Simulation summary

* titanium selenide (TiSe₂) (space group P2₁/c): r2SCAN theoretical density 5.417 g/cc, average nearest-neighbour interatomic distance 2.515 angstrom, a-axis lattice constant 6.233 angstrom, length of lattice vector b 6.325 angstrom, lattice parameter c 6.487 angstrom, lattice angle β of the conventional cell 99.34 deg [experiment: TiSe2 (hexagonal, P-3m1): density 5.26 g/cm³]
* tungsten vanadium carbide (WVC₂) (space group P6̄): r2SCAN theoretical density 10.15 g/cc, average nearest-neighbour interatomic distance 2.005 angstrom, a-axis lattice constant 5.093 angstrom, lattice parameter c 5.653 angstrom, average V-site bond length (first coordination sphere) 2.026 angstrom
* 2H-CuAlO₂ (space group P6₃/mmc): PBEsol theoretical density 5.124 g/cc, average nearest-neighbour interatomic distance 1.869 angstrom, a-axis lattice constant 2.851 angstrom, lattice parameter c 11.29 angstrom, average Cu-site bond length (2 nearest neighbors) 1.856 angstrom [experiment: a = 2.863, c = 11.314 Å; CuAlO2 (rhombohedral, R-3m): density 5.104 g/cm³ (X-ray)]
* In₄Bi₃SbS₁₂ (space group Pm): r2SCAN theoretical density 5.388 g/cc, average nearest-neighbour interatomic distance 2.590 angstrom, a-axis lattice constant 9.416 angstrom, length of lattice vector b 3.910 angstrom, lattice parameter c 13.34 angstrom, lattice angle β of the conventional cell 90.48 deg
* magnesium mercury zinc selenide (Mg₂Hg₂ZnSe₅) (space group R3m): r2SCAN theoretical density 5.636 g/cc, average nearest-neighbour interatomic distance 2.560 angstrom, a-axis lattice constant 4.237 angstrom, lattice parameter c 51.74 angstrom, average Se-site bond length (4 nearest neighbors) 2.594 angstrom
* vanadium tungsten nitride (VWN) (space group P31m): r2SCAN theoretical density 12.15 g/cc, average nearest-neighbour interatomic distance 2.007 angstrom, a-axis lattice constant 5.017 angstrom, lattice parameter c 4.678 angstrom, average V-site bond length (3 nearest neighbors) 1.992 angstrom
* niobium indium oxide (NbInO₂) (space group R3̄m): r2SCAN theoretical density 6.914 g/cc, average nearest-neighbour interatomic distance 2.201 angstrom, a-axis lattice constant 3.019 angstrom, lattice parameter c 21.89 angstrom, average Nb-site bond length (6 nearest neighbors) 2.124 angstrom
* hafnium molybdenum selenide (HfMoSe₄) (space group C2/m): r²SCAN+rVV10 theoretical density 6.947 g/cc, average nearest-neighbour interatomic distance 2.604 angstrom, a-axis lattice constant 13.72 angstrom, length of lattice vector b 3.706 angstrom, lattice parameter c 6.211 angstrom, lattice angle β of the conventional cell 116.7 deg
* Mn₈B₃C (space group P422): r2SCAN theoretical density 7.909 g/cc, average nearest-neighbour interatomic distance 2.093 angstrom, a-axis lattice constant 4.992 angstrom, lattice parameter c 4.077 angstrom, average Mn-site bond length (15 nearest neighbors) 2.438 angstrom
* Mg₂ZnCd₃Se₂Te₄ (space group C2): r2SCAN theoretical density 4.971 g/cc, average nearest-neighbour interatomic distance 2.657 angstrom, a-axis lattice constant 6.319 angstrom, length of lattice vector b 18.73 angstrom, lattice parameter c 6.320 angstrom, lattice angle β of the conventional cell 90.06 deg
* ordered Cs₁.₅Rb₀.₅S (space group P4̄m2): r2SCAN theoretical density 3.453 g/cc, average nearest-neighbour interatomic distance 3.489 angstrom, a-axis lattice constant 5.713 angstrom, lattice parameter c 8.078 angstrom, average S-site bond length (8 nearest neighbors) 3.499 angstrom
* calcium tin telluride (CaSn₃Te₄) (space group Pm3̄m): PBEsol theoretical density 6.055 g/cc, average nearest-neighbour interatomic distance 3.144 angstrom, a-axis lattice constant 6.288 angstrom, mean Sn–neighbor distance (6 nearest neighbors) 3.144 angstrom, mean Ca–neighbor distance (6 nearest neighbors) 3.144 angstrom
* Ni₇Zn intermetallic (space group Fm3̄m): r2SCAN theoretical density 9.204 g/cc, average nearest-neighbour interatomic distance 2.477 angstrom, a-axis lattice constant 7.005 angstrom, average Zn-site bond length (12 nearest neighbors) 2.477 angstrom
* magnesium cadmium zinc selenide (MgCd₂Zn₂Se₅) (space group Imm2): r2SCAN theoretical density 4.991 g/cc, average nearest-neighbour interatomic distance 2.527 angstrom, a-axis lattice constant 4.160 angstrom, length of lattice vector b 4.164 angstrom, lattice parameter c 29.76 angstrom, average Se-site bond length (4 nearest neighbors) 2.560 angstrom
* LaNi intermetallic (space group R3̄m): r2SCAN theoretical density 6.255 g/cc, average nearest-neighbour interatomic distance 2.670 angstrom, a-axis lattice constant 4.074 angstrom, lattice parameter c 21.90 angstrom, average Ni-site bond length (3 nearest neighbors) 2.352 angstrom
* Cd₂ZnSeTeS (space group Cc): HSE06 theoretical density 5.314 g/cc, average nearest-neighbour interatomic distance 2.495 angstrom, a-axis lattice constant 12.86 angstrom, length of lattice vector b 7.382 angstrom, lattice parameter c 6.963 angstrom, lattice angle β of the conventional cell 90.57 deg
* Rh₂NiCu₄ intermetallic (space group I4/mmm): r2SCAN theoretical density 9.169 g/cc, average nearest-neighbour interatomic distance 2.481 angstrom, a-axis lattice constant 5.798 angstrom, lattice parameter c 5.589 angstrom, average Cu-site bond length (6 nearest neighbors) 2.481 angstrom
* CoNi₂Cd₃ intermetallic (space group P4/mmm): r2SCAN theoretical density 9.770 g/cc, average nearest-neighbour interatomic distance 2.662 angstrom, a-axis lattice constant 3.099 angstrom, lattice parameter c 9.090 angstrom, average Cd-site bond length (first coordination sphere) 2.747 angstrom
* Cs₂KRbAu₂P₂ (space group Pm): r2SCAN theoretical density 5.388 g/cc, average nearest-neighbour interatomic distance 2.962 angstrom, a-axis lattice constant 6.310 angstrom, length of lattice vector b 6.502 angstrom, lattice parameter c 6.734 angstrom, lattice angle β of the conventional cell 109.3 deg
* barium calcium gold phosphide (BaCaAu₂P₂) (space group P3̄m1): r2SCAN theoretical density 7.577 g/cc, average nearest-neighbour interatomic distance 2.761 angstrom, a-axis lattice constant 4.345 angstrom, lattice parameter c 8.490 angstrom, average Au-site bond length (3 nearest neighbors) 2.510 angstrom
* ZrCu₂Ga intermetallic (space group Fm3̄m): r2SCAN theoretical density 8.104 g/cc, average nearest-neighbour interatomic distance 2.676 angstrom, a-axis lattice constant 6.181 angstrom, average Cu-site bond length (12 nearest neighbors) 2.814 angstrom
* calcium aluminum sulfide (CaAl₂S₄) (space group I422): HSE06 theoretical density 2.394 g/cc, average nearest-neighbour interatomic distance 2.372 angstrom, a-axis lattice constant 7.239 angstrom, lattice parameter c 5.883 angstrom, average Ca-site bond length (8 nearest neighbors) 3.072 angstrom
* CaCdO2 (space group R-3m): r2SCAN theoretical density 5.689 g/cc, average nearest-neighbour interatomic distance 2.375 angstrom, a-axis lattice constant 3.393 angstrom, lattice parameter c 16.20 angstrom, average Ca-site bond length (6 nearest neighbors) 2.372 angstrom
* Sn2Ge4Si3C3 (space group Cm): r2SCAN theoretical density 4.986 g/cc, average nearest-neighbour interatomic distance 2.157 angstrom, a-axis lattice constant 6.355 angstrom, length of lattice vector b 11.00 angstrom, lattice parameter c 6.175 angstrom, lattice angle β of the conventional cell 90.01 deg
* Fe₂CoPt₆Ni₃ intermetallic (space group C2/m): r2SCAN theoretical density 15.60 g/cc, average nearest-neighbour interatomic distance 2.631 angstrom, a-axis lattice constant 9.052 angstrom, length of lattice vector b 5.464 angstrom, lattice parameter c 6.543 angstrom, lattice angle β of the conventional cell 93.75 deg
* ordered K₂S₀.₅Te₀.₅ (space group R3̄m): r2SCAN theoretical density 2.210 g/cc, average nearest-neighbour interatomic distance 3.275 angstrom, a-axis lattice constant 5.521 angstrom, lattice parameter c 26.98 angstrom, average K-site bond length (10 nearest neighbors) 3.697 angstrom
* K₂Al₂P₂S (space group C2/m): r2SCAN theoretical density 2.203 g/cc, average nearest-neighbour interatomic distance 2.545 angstrom, a-axis lattice constant 12.95 angstrom, length of lattice vector b 3.904 angstrom, lattice parameter c 7.892 angstrom, lattice angle β of the conventional cell 121.3 deg
* InSH (space group P-6m2): r2SCAN theoretical density 5.640 g/cc, average nearest-neighbour interatomic distance 2.343 angstrom, a-axis lattice constant 3.632 angstrom, lattice parameter c 3.811 angstrom, average In-site bond length (3 nearest neighbors) 2.097 angstrom
* A15 V₃Au, +0.8% biaxial strain parallel to (110): r2SCAN theoretical density 10.16 g/cc, average nearest-neighbour interatomic distance 2.489 angstrom, shortest V–neighbor distance in the first coordination shell 2.409 angstrom, distance from V to its farthest first-shell neighbor 2.990 angstrom, lattice strain Δd/d0 of the (110) planes -0.799 %
* Ti₂PtS₄Se₂ (space group C2/m): r²SCAN+D3(BJ) theoretical density 5.269 g/cc, average nearest-neighbour interatomic distance 2.402 angstrom, a-axis lattice constant 12.87 angstrom, length of lattice vector b 3.521 angstrom, lattice parameter c 8.420 angstrom, lattice angle β of the conventional cell 107.6 deg
* La2O3 (space group P42/mcm): r2SCAN theoretical density 5.722 g/cc, average nearest-neighbour interatomic distance 2.391 angstrom, a-axis lattice constant 5.659 angstrom, lattice parameter c 5.905 angstrom, average La-site bond length (5 nearest neighbors) 2.425 angstrom [experiment: La2O3 (P-3m1): density 6.51 g/cm³ (approximate)]
* Cr₄Ga intermetallic (space group I4/m): r2SCAN theoretical density 7.820 g/cc, average nearest-neighbour interatomic distance 2.449 angstrom, a-axis lattice constant 6.390 angstrom, lattice parameter c 2.888 angstrom, average Ga-site bond length (14 nearest neighbors) 2.666 angstrom